| Crystal | Symmetry | Case | Theory | Remark | Volume [Å³ per atom] | expt. |
|---|---|---|---|---|---|---|
| orthorhombic BaI2 | Pnma | - | r2SCAN+D3(BJ) | - | 42.1 | volume 42.18 Å³/atom (diffraction) |
| PdS2 | Pbca | -2.4% biaxial strain in the (001) plane | vdW-DF-C09 | - | 17.8 | unstrained PdS2 (Pbca): volume 18.99 Å³/atom (diffraction) |
| TaLiS₂ | P6₃/mmc | - | DFT-PBEsol | - | 18.3 | - |
| gadolinium cuprate | I4/mmm | - | r2SCAN+D3(BJ) | - | 12.6 | volume 12.75 Å³/atom (diffraction) |
| Zn₆SSe₅ | P3m1 | - | AM05 | - | 22.0 | - |
| InGaAl₈As₁₀ | Cm | - | DFT-PBE | - | 24.1 | - |
| wurtzite magnesium telluride | - | uniaxial [0001] strain of +2.4% | DFT-PBE | - | 34.8 | unstrained MgTe (P63mc): volume 32.42 Å³/atom (diffraction) |
| Fe2OSe | Cmmm | +1% biaxial strain in the (001) plane | PET-OMat-S (machine-learned potential) | - | 15.9 | - |
| Ag₃SCl | R3 | - | DFT-PBEsol | - | 20.5 | - |
| HfZrSi₂Se₈ | Pmm2 | at 7.5 GPa | DFT (LDA) | - | 20.2 | - |
| LaRhGe₃ | I4mm | (110) in-plane biaxial strain of +1.2% | DFT-r2SCAN | - | 20.1 | - |
| silicon carbide | P6₃/mmc | - | DFT-PBE | - | 8.5 | SiC (24-layer polytype, R3m): volume 10.37 Å³/atom (diffraction) |
| ordered Ta₀.₅Nb₀.₅C | R-3m | uniaxial [11-20] strain of +1% | DFT-PBE | - | 11.2 | - |
| PbZnSe₂ | P-6m2 | - | r2SCAN+rVV10 | - | 30.7 | - |
| GaLuO3 | Cm | - | DFT-PBE | doubtful: the cells may differ in a second way, such as a distortion that only some of them made, so their differences needn't come from the stated change | 11.6 | - |
| ZnP2O6 | Cc | -0.5% uniaxial strain along [010] | DFT-PBEsol | - | 13.4 | unstrained ZnP2O6 (Cc): volume 13.17 Å³/atom (293 K, diffraction) |
| Li₂RhGa | F-43m | - | optB88-vdW | - | 13.6 | volume 13.72 Å³/atom (diffraction) |
| CoNiIn₂ | P4/mmm | - | RPBE | - | 16.0 | - |
| ZrFeH₂ | Cmcm | - | DFT-PBE | - | 9.1 | - |
| NdFeNi4 | P-6m2 | at 8 GPa | SevenNet-l3i5 (machine-learned potential) | - | 13.6 | - |
| Al₅NP₄ | Imm2 | uniaxial [010] strain of +1.6% | GFN1-xTB (tight binding) | - | 19.7 | - |
| anatase-type zirconia | - | - | PET-MAD-S 1.6+D3(BJ) (machine-learned potential) | - | 14.3 | ZrO2 (P21/c): volume 11.74 Å³/atom (diffraction) |
| B2 AgZn | - | - | DFT (LDA) | - | 14.5 | volume 15.72 Å³/atom (diffraction) |
| dyscrasite (Ag₃Sb) | Pmm2 | (001) in-plane biaxial strain of -0.5% | DFT-PBEsol | - | 18.8 | unstrained Ag3Sb (Pmm2): volume 18.69 Å³/atom (diffraction) |
| Ge3Sn3N8 | P-6 | - | DFT-PBEsol | - | 14.2 | - |
| LiNbO3-type nickel titanate | - | (0001) in-plane biaxial strain of +2% | DFT-PBE | - | 10.4 | unstrained NiTiO3 (R-3): volume 10.08 Å³/atom (diffraction) |
| Hf3Zr3N4 | Cm | - | DFT-PBEsol | - | 13.9 | - |
| modderite (cobalt arsenide) | - | - | DFT-PBE | - | 13.6 | volume 13.52 Å³/atom (diffraction) |
| Fe₂LuSi₂ | I4/mmm | - | LAK | - | 14.5 | - |
| lithium arsenide | Fm-3m | - | DFT-PBEsol | - | 14.3 | Li3As (P63/mmc): volume 16.27 Å³/atom (diffraction) |
| 4H-tin disulfide | - | - | CHGNet 0.3.0+D3(BJ) (machine-learned potential) | - | 22.5 | - |
| CrTaC₂ | P4/mmm | - | MACE-MPA-0 (machine-learned potential) | - | 10.0 | - |